Within DFT-r2SCAN, La2Ru3Ge5 in Ibam, No. 72 is found to have a mean atomic volume of 18.7 Å3/atom.

Ba2SrY4O9 in R3, No. 146 was studied in BEEF-vdW, where its mean atomic volume equals 17.1 Å3/atom.

Th2Pt2Sn in P4/mbm, No. 127 was studied in DFT-r2SCAN, where its mean atomic volume equals 24.1 Å3/atom.

U5ON3 in P3m1, No. 156 was studied in DFT-r2SCAN, where its mean atomic volume equals 15.0 Å3/atom.

In experiments on TaMn2 (P63/mmc), the volume is 13.26 Å³/atom (diffraction). TaMn2 in Fd-3m was studied in DFT-PBE, where its mean atomic volume equals 13.2 Å3/atom.

V2MnCoB4 in Pmm2, No. 25 was studied in DFT-r2SCAN, where its mean atomic volume equals 8.7 Å3/atom.

Within DFT-r2SCAN, YbMn2Si2 in I4/mmm is found to have a mean atomic volume of 16.7 Å3/atom.

B8O11Cl2 in Cmc21, No. 36 was studied in r2SCAN+rVV10, where its mean atomic volume equals 8.8 Å3/atom.

In experiments on NaInTe2 (I4/mcm), the volume is 31.53 Å³/atom (diffraction). Within r2SCAN+rVV10, NaInTe2 in I-42d, No. 122 is found to have a mean atomic volume of 37.2 Å3/atom.

Na3Tl(PO4)2 in C2/m was studied in DFT-r2SCAN, where its mean atomic volume equals 12.2 Å3/atom.

Within DFT-r2SCAN, Mn6Au2Sn in Fmmm, No. 69 is found to have a mean atomic volume of 16.1 Å3/atom.

LuMnAl in P4122, No. 91 was studied in DFT-r2SCAN, where its mean atomic volume equals 18.7 Å3/atom.

Within DFT-r2SCAN, SrSb in R-3m is found to have a mean atomic volume of 37.3 Å3/atom.

SrMn3O4 in Pm-3n, No. 223 was studied in r2SCAN+U, where its mean atomic volume equals 13.1 Å3/atom.

Within r2SCAN+rVV10, ThCBr in C2/m, No. 12 is found to have a mean atomic volume of 23.5 Å3/atom.

Na3YP6O18 in P312, No. 149 was studied in DFT-r2SCAN, where its mean atomic volume equals 13.6 Å3/atom.

CaFeCrO4 in Pnma, No. 62 was studied in r2SCAN+U, where its mean atomic volume equals 10.5 Å3/atom.

ScV2B2C in Cmmm was studied in DFT-r2SCAN, where its mean atomic volume equals 10.2 Å3/atom.

Within DFT-r2SCAN, Zr2Mn3Be in R-3m is found to have a mean atomic volume of 15.7 Å3/atom.

Experiment gives Cs2SiP2 (Ibam) a volume of 32.66 Å³/atom (diffraction). Cs2SiP2 in Ibam, No. 72 was studied in DFT-PBE, where its mean atomic volume equals 34.3 Å3/atom.

Experiment gives ZrBr (R-3m) a volume of 24.86 Å³/atom (diffraction). ZrBr in P3m1, No. 156 was studied in DFT-PBE, where its mean atomic volume equals 27.9 Å3/atom.

Within r2SCAN+rVV10, CsAg(NO3)2 in C2/m, No. 12 is found to have a mean atomic volume of 14.9 Å3/atom.

Within DFT-PBE, HfTaC2 in R-3m is found to have a mean atomic volume of 11.8 Å3/atom.

Li3Pt2 in R-3m, No. 166 was studied in DFT-r2SCAN, where its mean atomic volume equals 14.3 Å3/atom.